Compound & Space group & System & Method & Result & lab value \\
\hline
InGaSe$_2$ & - & freestanding sheet & PBE & lattice parameter a 3.938 angstrom; average nearest-neighbour interatomic distance 2.592 angstrom; z$_{max}$ − z$_{min}$ of the atomic positions 5.125 angstrom & - \\
orthorhombic SnPbSi$_4$Ge$_6$ & C222 & - & PBE & lattice parameter a 5.812 angstrom; lattice parameter b 17.66 angstrom; cell length c 5.813 angstrom; crystal density 4.867 g/cc; average nearest-neighbour interatomic distance 2.494 angstrom & - \\
trigonal InGaN$_2$ & P3m1 & - & PBE & lattice parameter a 3.398 angstrom; cell length c 5.562 angstrom; crystal density 6.345 g/cc; average nearest-neighbour interatomic distance 2.017 angstrom; shortest bond length from Ga to its first coordination sphere 1.946 angstrom; maximum distance from Ga to its first-shell neighbors 2.051 angstrom & - \\
tetragonal PbAl$_2$ZrO$_6$ & I$\bar{4}$2m & at a pressure of 15 GPa & r²SCAN & lattice parameter a 5.096 angstrom; cell length c 7.473 angstrom; crystal density 7.672 g/cc; average nearest-neighbour interatomic distance 1.958 angstrom; shortest bond length from Zr to its first coordination sphere 2.111 angstrom; maximum distance from Zr to its first-shell neighbors 2.111 angstrom & - \\
triclinic Cd$_2$B$_2$O$_5$ (cadmium pyroborate) & P$\bar{1}$ & - & PBE & lattice parameter a 3.525 angstrom; lattice parameter b 6.467 angstrom; cell length c 10.07 angstrom; crystal density 4.915 g/cc; average nearest-neighbour interatomic distance 1.567 angstrom & a = 3.449, b = 6.36, c = 9.95 Å (X-ray structure determination, on the paper's own axes) \\
TiVO4 & Cmmm & - & PBE & lattice parameter a 6.513 angstrom; lattice parameter b 6.573 angstrom; cell length c 2.901 angstrom; crystal density 4.353 g/cc; average nearest-neighbour interatomic distance 1.934 angstrom & - \\
SnSi7 & P3m1 & -1% biaxial strain in the (0001) plane & PBEsol & lattice parameter a 3.876 angstrom; cell length c 13.05 angstrom; crystal density 3.082 g/cc; average nearest-neighbour interatomic distance 2.375 angstrom; shortest bond length from Sn to its first coordination sphere 2.495 angstrom; maximum distance from Sn to its first-shell neighbors 2.582 angstrom & - \\
Cd4SSe2Te & Pm & - & PBE & lattice parameter a 7.203 angstrom; lattice parameter b 4.414 angstrom; cell length c 7.639 angstrom; crystal density 5.246 g/cc; average nearest-neighbour interatomic distance 2.649 angstrom; cell angle beta (conventional cell) 90.02 deg & - \\
tetragonal Ba$_2$Zr$_6$BCl$_{17}$ & I4/m & - & PBEsol & lattice parameter a 11.50 angstrom; cell length c 9.863 angstrom; crystal density 3.656 g/cc; average nearest-neighbour interatomic distance 2.529 angstrom; shortest bond length from B to its first coordination sphere 2.282 angstrom; maximum distance from B to its first-shell neighbors 2.308 angstrom & a = 11.473, c = 9.881 Å (diffraction) \\
hexagonal Ti$_2$Al$_3$C$_4$ & P6$_3$/mmc & - & PBE & lattice parameter a 3.254 angstrom; cell length c 21.35 angstrom; crystal density 3.812 g/cc; average nearest-neighbour interatomic distance 2.047 angstrom & - \\
Tl & Fm-3m & - & PBEsol & lattice parameter a 4.844 angstrom; crystal density 11.94 g/cc; average nearest-neighbour interatomic distance 3.425 angstrom & Tl (hex, P63/mmc): density = 11.85 g/cm³ \\
LaYO3 & P-3m1 & +3% biaxial strain in the (0001) plane & PBEsol & lattice parameter a 3.890 angstrom; cell length c 11.39 angstrom; crystal density 6.139 g/cc; average nearest-neighbour interatomic distance 2.339 angstrom; shortest bond length from O to its first coordination sphere 2.200 angstrom; maximum distance from O to its first-shell neighbors 3.085 angstrom & - \\
monoclinic Mg$_4$Zn$_3$O$_7$ & Cm & uniaxial strain ε = +3% along [001] & PBEsol & lattice parameter a 13.03 angstrom; lattice parameter b 2.983 angstrom; cell length c 7.558 angstrom; crystal density 4.967 g/cc; average nearest-neighbour interatomic distance 2.116 angstrom; shortest bond length from Mg to its first coordination sphere 2.105 angstrom & - \\
monoclinic Pd$_2$InSb & P2$_1$ & at a pressure of 4 GPa & PBE & lattice parameter a 5.277 angstrom; lattice parameter b 5.347 angstrom; cell length c 5.270 angstrom; crystal density 10.04 g/cc; average nearest-neighbour interatomic distance 2.782 angstrom; mean radius of the first coordination shell around the palladium site 2.981 angstrom & - \\
hcp zinc metal & P6$_3$/mmc & - & PBEsol & lattice parameter a 2.602 angstrom; crystal density 7.629 g/cc; average nearest-neighbour interatomic distance 2.602 angstrom & a = 2.66 Å (hex), density = 7.13 g/cm³ (distorted hcp) \\
orthorhombic Pb$_2$ZrTiO$_6$ (lead zirconate titanate 50/50) & Pmm2 & ε$_{biax}$ = -2.25% in the (001) plane & PBEsol & lattice parameter a 3.917 angstrom; lattice parameter b 7.755 angstrom; cell length c 4.483 angstrom; crystal density 7.918 g/cc; average nearest-neighbour interatomic distance 2.020 angstrom; shortest bond length from O to its first coordination sphere 1.752 angstrom & - \\
rhombohedral HgCdC$_2$O$_6$ & R$\bar{3}$ & ε$_{biax}$ = +3% in the (0001) plane & PBE & lattice parameter a 5.219 angstrom; cell length c 16.15 angstrom; crystal density 5.662 g/cc; average nearest-neighbour interatomic distance 1.523 angstrom; shortest bond length from Hg to its first coordination sphere 2.454 angstrom; maximum distance from Hg to its first-shell neighbors 2.454 angstrom & - \\
rhombohedral H$_2$ZrTeO$_6$ & R$\bar{3}$ & - & r²SCAN & lattice parameter a 4.653 angstrom; cell length c 14.66 angstrom; crystal density 5.743 g/cc; average nearest-neighbour interatomic distance 1.561 angstrom; shortest bond length from H to its first coordination sphere 1.447 angstrom; maximum distance from H to its first-shell neighbors 1.447 angstrom & - \\
L12 TiZn$_3$ & Pm$\bar{3}$m & - & PBEsol & lattice parameter a 3.854 angstrom; crystal density 7.078 g/cc; average nearest-neighbour interatomic distance 2.725 angstrom; shortest bond length from Zn to its first coordination sphere 2.725 angstrom; maximum distance from Zn to its first-shell neighbors 2.725 angstrom & a = 3.958 Å (L1_2 (AuCu3 type)) \\
rhombohedral MgZnSn$_2$O$_6$ & R3 & at a pressure of 4 GPa & PBEsol & lattice parameter a 5.261 angstrom; cell length c 13.93 angstrom; crystal density 6.314 g/cc; average nearest-neighbour interatomic distance 2.024 angstrom; shortest bond length from Mg to its first coordination sphere 2.033 angstrom; maximum distance from Mg to its first-shell neighbors 2.156 angstrom & - \\
Pd2Ni2SiGe3 & Pm & -2% biaxial strain in the (001) plane & PBE & lattice parameter a 5.529 angstrom; lattice parameter b 3.402 angstrom; cell length c 6.194 angstrom; crystal density 8.214 g/cc; average nearest-neighbour interatomic distance 2.387 angstrom; shortest bond length from Ni to its first coordination sphere 2.276 angstrom & - \\
WTi4C5 & R-3m & - & PBEsol & lattice parameter a 3.038 angstrom; cell length c 37.39 angstrom; crystal density 7.256 g/cc; average nearest-neighbour interatomic distance 2.145 angstrom & - \\
rhombohedral BAlSb$_2$ & R3m & ε$_{biax}$ = -1% in the (0001) plane & PBE & lattice parameter a 4.007 angstrom; cell length c 20.50 angstrom; crystal density 4.916 g/cc; average nearest-neighbour interatomic distance 2.397 angstrom; shortest bond length from Al to its first coordination sphere 2.575 angstrom; maximum distance from Al to its first-shell neighbors 2.695 angstrom & - \\
trigonal Co$_3$Pd$_5$Ni$_2$ & P3m1 & uniaxial strain ε = +1.5% along [11$\bar{2}$0] & PBE & lattice parameter a 2.684 angstrom; cell length c 21.29 angstrom; crystal density 10.22 g/cc; average nearest-neighbour interatomic distance 2.554 angstrom; shortest bond length from Pd to its first coordination sphere 2.600 angstrom; maximum distance from Pd to its first-shell neighbors 2.858 angstrom & - \\
monoclinic Ru$_2$Co$_4$NiPt & P2/m & - & PBE & lattice parameter a 4.462 angstrom; lattice parameter b 2.608 angstrom; cell length c 8.652 angstrom; crystal density 11.56 g/cc; average nearest-neighbour interatomic distance 2.546 angstrom; cell angle beta (conventional cell) 99.28 deg & - \\
rhombohedral CrF$_3$ (chromic fluoride) & R$\bar{3}$c & spins antiparallel between neighbouring (0001) planes & PBEsol & lattice parameter a 4.943 angstrom; cell length c 13.20 angstrom; crystal density 3.888 g/cc; average nearest-neighbour interatomic distance 1.904 angstrom & CrF3 (R-3c): a = 4.986, c = 13.214 Å (time-of-flight neutron powder diffraction); CrF3 (rhombohedral, R-3c): density = 3.8 g/cm³ \\
orthorhombic TiW$_2$ & Cmmm & ε$_{biax}$ = -1.5% in the (001) plane & PBE & lattice parameter a 3.125 angstrom; lattice parameter b 13.27 angstrom; cell length c 4.598 angstrom; crystal density 14.47 g/cc; average nearest-neighbour interatomic distance 2.672 angstrom; shortest bond length from Ti to its first coordination sphere 2.660 angstrom & - \\
monoclinic In$_3$GaAl$_2$N$_6$ & Cm & - & PBEsol & lattice parameter a 12.24 angstrom; lattice parameter b 3.317 angstrom; cell length c 7.943 angstrom; crystal density 5.883 g/cc; average nearest-neighbour interatomic distance 1.981 angstrom; cell angle beta (conventional cell) 104.8 deg & - \\
SnSSe & - & sheet & LDA & lattice parameter a 3.701 angstrom; lattice parameter b 6.395 angstrom; average nearest-neighbour interatomic distance 2.599 angstrom; z$_{max}$ − z$_{min}$ of the atomic positions 3.206 angstrom & - \\
Ti2WNiSi4 & Pm & - & PBEsol & lattice parameter a 4.966 angstrom; lattice parameter b 3.654 angstrom; cell length c 6.088 angstrom; crystal density 6.835 g/cc; average nearest-neighbour interatomic distance 2.399 angstrom; cell angle beta (conventional cell) 97.66 deg & - \\
tetragonal Fe$_9$Pt$_2$Pd & P4/mmm & - & PBE & lattice parameter a 3.708 angstrom; cell length c 11.36 angstrom; crystal density 10.63 g/cc; average nearest-neighbour interatomic distance 2.622 angstrom; shortest bond length from Fe to its first coordination sphere 2.622 angstrom; maximum distance from Fe to its first-shell neighbors 2.654 angstrom & - \\
orthorhombic GeSi$_4$ & Imma & - & PBE & lattice parameter a 3.904 angstrom; lattice parameter b 3.904 angstrom; cell length c 27.57 angstrom; crystal density 2.925 g/cc; average nearest-neighbour interatomic distance 2.381 angstrom & - \\